Q: What does HSE06 give for Au2ZnSiTe4 (space group I-4)?
A: The formation energy from the elements is -0.21 eV/atom.

Q: What does Stillinger-Weber (force field) give for ordered Cd0.6Hg0.4S0.2Se0.8 (space group R3m)?
A: The volume is 27.3 Å^3/atom.

Q: What does HSE06 give for TiNiCuAl (space group F-43m) (at 8 GPa)?
A: The near-Fermi-level density of states (DOS, window half-width ≈ 0.2 eV) is 0.308 states/eV per atom and the Fermi-surface average of vF is 4.379 10⁵ m/s.

Task: estimate the Hartree-Fock result for ordered Sr0.5Ca0.5PbO3 (space group Pmc2_1).
Answer: theoretical VBM–CBM gap 8.13 eV

Q: What does WC give for KSrSb (space group P4/nmm)?
A: The electron effective mass is 0.21 m_0.

Task: estimate the mBEEF result for HfW3Se7Te (space group P3m1) (remark: doubtful: it includes the strain energy of another functional's geometry).
Answer: formation energy from the elements -0.54 eV/atom

Task: estimate the MACE-MPA-0 (machine-learned potential) result for Ga4NAs2Sb (space group I-42m).
Answer: formation energy from the elements -0.19 eV/atom

Task: estimate the r2SCAN result for Sr2MnO2Cl2 (space group I4/mmm) (-1.6% uniaxial strain along [001]).
Answer: lattice parameter a 4.163 Å, lattice constant c 14.89 Å, ρ_calc 4.287 g/cc, mean nearest-neighbour distance 2.425 Å, distance from manganese to the closest atom in its first coordination shell 2.081 Å and distance from manganese to the furthest atom in its first coordination sphere 2.081 Å
In experiments on unstrained Sr2MnO2Cl2 (I4/mmm), a = 4.092, c = 14.938 Å (150 K, neutron powder diffraction).

Q: What does HSE06 give for YPdP (space group P63/mmc)?
A: The theoretical VBM–CBM gap is 0.00 eV.

Q: What does MS2 give for Al4N3P (space group Cm) (remark: doubtful: it includes the strain energy of another functional's geometry)?
A: The formation energy from the elements is -1.05 eV/atom.

Task: estimate the PBEsol result for MnAl2Si (space group P6_3/mmc).
Answer: volume 13.5 Å^3/atom

Task: estimate the HISS result for Ga7PAs6 (space group I-4m2).
Answer: electron effective mass 0.09 m_0

Task: estimate the HSE06+D3 result for Cu2SnCl6 (space group R-3).
Answer: theoretical VBM–CBM gap 2.31 eV

Q: What does r2SCAN+SOC give for Hg2SnPbAs4 (space group I-42m)?
A: The formation energy from the elements is 0.00 eV/atom.

Q: What does GFN1-xTB (tight binding) give for In4NPAs2 (space group P3m1) (+1.5% biaxial strain in the (10-10) plane)?
A: The volume is 25.0 Å^3/atom.

Task: estimate the OFR2 result for HfMoB2 (space group Amm2).
Answer: near-Fermi-level density of states (DOS, window half-width ≈ 0.2 eV) 0.149 states/eV per atom